Calculations on orthorhombic Rh2P (Pnma) with PBEsol (remark: doubtful) yield an electronic density of states near the Fermi level (within about 0.4 eV) of 0.640 states/eV per atom. With PBEsol, we obtain for monoclinic CdSn2O3 (C2/m) a computed smallest direct gap of 1.635 eV. With r²SCAN+rVV10, we obtain for tetragonal Cs2TaNbO6 (P4/mmm) an average electron effective mass of 0.44 m0. With r2SCAN, we obtain for rhombohedral YAlO3 (R-3c) a computed smallest direct gap of 5.767 eV. Calculations on hexagonal InScO3 (P6_3/mmc) with GW (G0W0 from PBE) yield a computed smallest direct gap of 3.626 eV. Calculations on wurtzite AlAs (with the lattice vectors of GaAs) with PBE+D3 yield a min. optical phonon freq. at Γ (imag. as negative) of 70.30 cm^-1. Calculations on hexagonal SrPtSb (P-6m2) ((0001)-plane biaxial strain: +0.75%) with WC yield an electronic density of states near the Fermi level (within about 0.2 eV) of 0.473 states/eV per atom and a mean Fermi velocity ⟨v_F⟩ of 6.172 10⁵ m/s. Calculations on fluorite CdF2 with GW (G0W0 from PBE) yield a computed smallest direct gap of 6.406 eV. In the lab, it shows a smallest direct gap of 8.4 eV. Calculations on tetragonal LuTaO4 (P-4m2) with r2SCAN yield a reciprocal of the direction-averaged inverse hole effective mass of 1.305 m0. With PBE, we obtain for tetragonal Pb2BiNbO6 (P4/mmm) (with the lattice vectors of Ba2BiNbO6) a computed band gap E_g of 0.00 eV. Calculations on MgSnZn2O4 (C2/m) with r2SCAN yield a formation energy from the elements of -1.63 eV atom⁻¹. Calculations on orthorhombic ZnGeN2 with HSE06@PBE yield a computed band gap E_g of 2.99 eV. As measured, it has a band gap of 3.3 eV (approximate value). Calculations on triclinic Cs4FeGe2O7 (P-1) with PBE+U yield an average volume per atom of 23.5 Å³ per atom. With MACE-MPA-0 (machine-learned potential), we obtain for Sr2TiRuO6 (I4/m) (+0.8% biaxial strain in the (001) plane) a ΔE vs. the undeformed cell of 1.155 meV per atom and a direction-averaged in-plane stress σ_ip (positive for tension) of 1.841 GPa. With rigid-ion Morse (force field), we obtain for TiSiO4 (Cmmm) (+1.5% biaxial strain in the (010) plane) a ΔE vs. the undeformed cell of 8.282 meV per atom and a direction-averaged in-plane stress σ_ip (positive for tension) of 9.178 GPa. Calculations on Cu with GFN1-xTB (tight binding) yield an average volume per atom of 14.0 Å³ per atom. When Cu (Fm-3m) is measured, the volume is 11.83 Å³/atom (diffraction). With PBEsol, we obtain for spinel Sn3N4 (under an applied pressure of 6 GPa) an average volume per atom of 12.7 Å³ per atom. With SevenNet-l3i5 (machine-learned potential), we obtain for orthorhombic SnCd3S4 (Cmmm) a min. optical phonon freq. at Γ (imag. as negative) of 33.00 cm^-1. With SCAN, we obtain for In2GaAlS6 (Cm) a computed band gap E_g of 1.55 eV. Calculations on orthorhombic VWN2 (Amm2) (uniaxial strain ∥ [001]: +1.5%) with PBE yield a computed band gap E_g of 0.00 eV. Calculations on MgZn3O4 (Pmm2) with PBE yield an average volume per atom of 12.3 Å³ per atom. With LDA, we obtain for cubic MgCl2 (Fm-3m) an average volume per atom of 20.5 Å³ per atom. When MgCl2 (P-3m1) is measured, the volume is 22.68 Å³/atom (diffraction). Calculations on Mg3B2S6 (Pnnm) with HSE06@PBE yield a computed band gap E_g of 2.86 eV. With PET-OMat-S (machine-learned potential), we obtain for orthorhombic TlLi3Se2 (Cmme) (remark: without LO-TO splitting) an ω_max(Γ) of 488 cm^-1. With PBE+D3, we obtain for trigonal SnNCl (P3m1) (uniaxial strain ∥ [1-100]: -2%) a computed smallest direct gap of 0.723 eV. With PET-MAD-S 1.6 (machine-learned potential), we obtain for trigonal InGaN2 (P3m1) an average volume per atom of 13.4 Å³ per atom. With PBE, we obtain for HfOs (Pm-3m) (+2% biaxial strain in the (111) plane, other dimensions held) a ⟨d_NN⟩ of 2.818 angstrom, a distance from osmium to the closest atom in its first coordination shell of 2.818 angstrom and a largest Os–ligand distance in the first coordination shell of 2.869 angstrom. Calculations on orthorhombic NaCuInS3 (Imm2) with MACE-MPA-0 (machine-learned potential) yield a formation energy from the elements of -0.40 eV atom⁻¹. With PBE, we obtain for Cu3Au-type Pd3Sn a min. optical phonon freq. at Γ (imag. as negative) of 103.8 cm^-1. With rVV10, we obtain for trigonal Sn3BrI5 (P3m1) (with the lattice vectors of Ge3BrI5) a second-order elastic constant C33 of 55.19 GPa, a second-order elastic constant C44 of 15.10 GPa and a VRH Poisson's ratio of 0.358. Calculations on tetragonal PbSrTi2O6 (P4mm) (uniaxial strain ∥ [110]: -1.5%) with GLLB-SC yield a computed band gap E_g of 3.63 eV. As measured, Pb0.5Sr0.5TiO3 (alloy) has an optical gap of 3.55 eV (film). Calculations on Zr3GeO8 (Pmmm) (+2% uniaxial strain along [010]) with LAK yield an average electron effective mass of 0.38 m0.